Computed values

According to HSE06+D3, CS2 in Cmce has a D_calc of 1.428 g/cc, a mean nearest-neighbor separation of 1.542 Å, a cell length a of 6.625 Å, a lattice constant b of 5.603 Å and a mean radius of the first coordination shell around the sulfur site of 1.542 Å. Experimentally, it has a density of 1.554 g/cm³ and a = 6.344, b = 5.524, c = 8.997 Å (single crystal, 143 K, single-crystal X-ray diffraction, on the paper's own axes).
According to DFT-PBEsol, Sc2CoSn in P4/mmm has a D_calc of 6.061 g/cc, a mean nearest-neighbor separation of 2.798 Å, a cell length a of 3.153 Å, a cell parameter along the c axis of 7.374 Å and an avg. NN distance at the Sn site (14 neighbors) of 3.210 Å.
According to DFT-r2SCAN, HfTa2Co3Zn6 in Cmm2 has a D_calc of 10.93 g/cc, a mean nearest-neighbor separation of 2.538 Å, a cell length a of 4.127 Å, a lattice constant b of 12.41 Å, a cell parameter along the c axis of 6.582 Å and an avg. NN distance at the Co site (13 neighbors) of 2.700 Å.
At the DFT-r2SCAN level, BaZrN2 in R-3m shows a D_calc of 6.688 g/cc, a mean nearest-neighbor separation of 2.419 Å, a cell length a of 3.416 Å, a cell parameter along the c axis of 18.91 Å and an avg. NN distance at the Ba site (6 neighbors) of 2.797 Å.
At the DFT-r2SCAN level, Hf3Pt2FeAl3 in P-62m shows a D_calc of 11.67 g/cc, a mean nearest-neighbor separation of 2.639 Å, a cell length a of 7.146 Å, a cell parameter along the c axis of 3.417 Å and an avg. NN distance at the Fe site (6 neighbors) of 2.492 Å.
At the DFT-r2SCAN level, Ti6In2O in Fm-3m shows a D_calc of 6.102 g/cc, a mean nearest-neighbor separation of 2.343 Å, a cell length a of 8.340 Å and a closest interatomic contact involving indium of 2.950 Å.
According to DFT-HSE06, ZnTlN3O6 in R3 has a D_calc of 4.705 g/cc, a mean nearest-neighbor separation of 1.484 Å, a cell length a of 7.526 Å, a cell parameter along the c axis of 8.802 Å and an avg. NN distance at the Zn site (9 neighbors) of 2.467 Å.
According to DFT-r2SCAN, HgPb3S2SeTe in I4mm has a D_calc of 7.835 g/cc, a mean nearest-neighbor separation of 2.800 Å, a cell length a of 6.100 Å, a cell parameter along the c axis of 24.90 Å and a mean radius of the first coordination shell around the mercury site of 2.703 Å.
At the DFT-r2SCAN level, AlB3As4 in R3m shows a D_calc of 4.702 g/cc, a mean nearest-neighbor separation of 2.112 Å, a cell length a of 3.526 Å, a cell parameter along the c axis of 35.33 Å and a mean radius of the first coordination shell around the arsenic site of 2.126 Å.
According to DFT-r2SCAN, KS8 in C2/m (at 1.5 GPa) has a D_calc of 2.219 g/cc, a mean nearest-neighbor separation of 2.037 Å and an avg. NN distance at the K site (7 neighbors) of 3.162 Å.
According to DFT-PBEsol, Pt has a D_calc of 21.57 g/cc, a mean nearest-neighbor separation of 2.769 Å, a cell length a of 3.917 Å and an avg. NN distance at the Pt site (12 neighbors) of 2.769 Å. Experimentally, it has a density of 21.45 g/cm³ (native platinum) and a = 3.924 Å (fcc, 298 K).
According to DFT-r2SCAN, AlPd2Cu in P4/mmm has a D_calc of 9.274 g/cc, a mean nearest-neighbor separation of 2.629 Å, a cell length a of 3.968 Å, a cell parameter along the c axis of 3.450 Å and an avg. NN distance at the Al site (12 neighbors) of 2.688 Å.
According to DFT-r2SCAN, ScNi2Cd in Fm-3m has a D_calc of 7.616 g/cc, a mean nearest-neighbor separation of 2.690 Å, a cell length a of 6.211 Å and an avg. NN distance at the Ni site (8 neighbors) of 2.690 Å.
According to DFT-HSE06, ordered BaSe0.8Te0.2 in I4/m has a D_calc of 4.953 g/cc, a mean nearest-neighbor separation of 3.290 Å, a cell length a of 10.61 Å, a cell parameter along the c axis of 6.729 Å and an avg. NN distance at the Ba site (6 neighbors) of 3.360 Å.
At the DFT-r2SCAN level, CoSi in C2/m shows a D_calc of 6.269 g/cc, a mean nearest-neighbor separation of 2.307 Å, a cell length a of 10.87 Å, a lattice constant b of 3.635 Å, a cell parameter along the c axis of 4.763 Å and a conventional-cell β of 101.6 degrees. In experiments on CoSi (P213), the density is 6.58 g/cm³.
According to DFT-HSE06, Cs2CeBr6 in P-3m1 has a D_calc of 4.087 g/cc, a mean nearest-neighbor separation of 3.025 Å, a cell length a of 7.950 Å, a cell parameter along the c axis of 6.572 Å and a mean radius of the first coordination shell around the bromine site of 2.764 Å.